Calculations on the (11-20) facet of Hf2Ta2C3 (R3m) (4.8 Å thick layer) with DFT (r2SCAN) yield an average nearest-neighbour interatomic distance of 2.105 Å, a slab thickness between the outermost nuclei of 3.306 Å and a shortest interatomic distance of 1.998 Å.

With SG4, we obtain for Si5C (P2/m) a mean density of states in a window of roughly ±0.4 eV centred on EF of 0.130 states/eV per atom.

Calculations on a slab model of the (100) surface of CsAgBr2 (approximately 10 Å thick, with Li on the outermost Ag sites) with DFT-PBEsol yield an ionization energy of 5.24 eV.

With DFT (r2SCAN), we obtain for MgIrAgIn (F-43m) a calculated electronic band gap of 0.00 eV.

With DFT (r2SCAN), we obtain for Fe5CoNi4 (P4/mmm) an enthalpy of formation of -0.08 eV atom⁻¹.

With DFT (r2SCAN), we obtain for Y4SiSe3 (I4/mmm) a lattice constant a of 5.778 Å, a c of 11.64 Å, a calculated density of 5.305 g/cm^3, an average nearest-neighbour interatomic distance of 2.853 Å and a shortest interatomic distance of 2.791 Å.

With DFT (LDA), we obtain for MgPbSe2 (R3m) a calculated electronic band gap of 0.56 eV.

Calculations on a neutral Si-on-P antisite in La6SiP2S3 (C2/m) (36-atom cell) with DFT (LDA) yield a mean density of states in a window of roughly ±0.4 eV centred on EF of 0.302 states/eV per atom.

When bulk AgSbS2 (miargyrite, monoclinic, Cc) is measured, the band gap is 1.72 eV (powder, diffuse reflectance spectroscopy). With hybrid DFT (HSE06), we obtain for the (001) surface of AgSbS2 (P2/c) (16.2 Å film) a calculated electronic band gap of 1.52 eV.

With r2SCAN+rVV10, we obtain for a neutral Co vacancy (next to 5 Fe and 3 Ge) in Fe2Co3Ge (P-3m1) (36-atom cell, from the pure elements) (remark: doubtful: it includes the strain energy of another functional's geometry) a defect formation energy of 1.17 eV.

With GAM, we obtain for a slab model of the (110) surface of TiMnRhGe (film thickness ~13 Å) (remark: doubtful) a net magnetization of 0.23 μB/atom.

With DFT-PBEsol, we obtain for La2InGe2 (P4/mbm) an incompressibility of 64 GPa.